PBEsol run on Ge2SbAlS5, nanosheet, +0.8% in-plane biaxial strain finished: calculated bandgap energy = 0.70 eV
PBE run on orthorhombic SnCuNi2 (space group Amm2, orthorhombic), under 3 GPa pressure finished: calculated bandgap energy = 0.00 eV
PBE+D3(BJ) run on monoclinic Ge3Si3N8 (space group C2, monoclinic), (001) plane strained biaxially by +0.8% finished: calculated bandgap energy = 2.94 eV
PBE0@PBE run on orthorhombic NaAs (space group P2_12_12_1, orthorhombic) (remark: doubtful: the cell may not be fully relaxed) finished: calculated bandgap energy = 1.71 eV
r2SCAN+D3(BJ) run on boehmite (HAlO2) (space group Cmc2_1, orthorhombic) finished: calculated bandgap energy = 6.17 eV
vdW-DF-cx run on monoclinic AgAuPd2 (space group C2/m, monoclinic), under 15 GPa pressure finished: calculated bandgap energy = 0.00 eV
LDA run on trigonal FeMoPBi (space group P3m1, trigonal) finished: calculated bandgap energy = 0.00 eV
non-SCC DFTB+LJ (tight binding) run on h-boron nitride (space group P6_3/mmc, hexagonal), (0001) plane strained biaxially by +2.4% finished: calculated bandgap energy = 3.35 eV; vs lab value: unstrained BN (hexagonal, P63/mmc): band gap 6.4 eV (approximate)
HSE06 run on rhombohedral SnSi11 (space group R3, rhombohedral), +4.5% (0001) biaxial strain, out-of-plane dimension fixed finished: calculated bandgap energy = 0.83 eV
LDA run on trigonal GaPdLiF6 (space group P-31c, trigonal), (0001) plane strained biaxially by +2% finished: calculated bandgap energy = 0.00 eV
PBEsol run on cubic RuZrCaPbO6 (space group F-43m, cubic) finished: calculated bandgap energy = 0.00 eV
PBE0@PBE run on orthorhombic GeSi3O8 (space group Pmmm, orthorhombic) finished: calculated bandgap energy = 6.74 eV
HSE06 run on SnZrS4, nanosheet finished: calculated bandgap energy = 1.10 eV
HSE06@PBE run on Ge3N4 (space group I-43d) finished: calculated bandgap energy = 2.95 eV
LDA run on tetragonal InSc3N4 (space group P4/mmm, tetragonal) finished: calculated bandgap energy = 0.22 eV
PBEsol run on monoclinic TiSiO4 (titanium orthosilicate) (space group P2/c, monoclinic), under 8 GPa pressure finished: calculated bandgap energy = 2.52 eV
LDA run on ScCu3In2O6 (space group C2/m) finished: calculated bandgap energy = 0.92 eV
r2SCAN run on orthorhombic SrTiO3 (strontium titanium oxide) (space group Amm2, orthorhombic) finished: calculated bandgap energy = 2.48 eV; vs lab value: SrTiO3 (Pm-3m): band gap 3.2 eV (298 K)
r2SCAN run on In2SeS, nanosheet, +2.4% in-plane biaxial strain finished: calculated bandgap energy = 1.63 eV
HSE06 run on B1 magnesium telluride finished: calculated bandgap energy = 1.09 eV; vs lab value: MgTe (F-43m): band gap 3.5 eV (quoted in the Experimental column of Table 1)
GLLB-SC run on orthorhombic Zr2PbBaO6 (space group Amm2, orthorhombic), (100) plane strained biaxially by -2% finished: calculated bandgap energy = 6.24 eV
HSE06@PBE run on tetragonal SnZrBa2O6 (space group P4/mmm, tetragonal) finished: calculated bandgap energy = 3.96 eV; vs lab value: BaZr0.5Sn0.5O3 (alloy, Pm-3m): band gap 4.2 eV (UV-vis diffuse reflectance at room temperature)
HSE06@PBE run on triclinic Zr3HfO8 (space group P1, triclinic) finished: calculated bandgap energy = 5.63 eV
PBEsol run on trigonal GeSi5C6 (space group P3m1, trigonal), in the SnSi5C6 lattice finished: calculated bandgap energy = 1.61 eV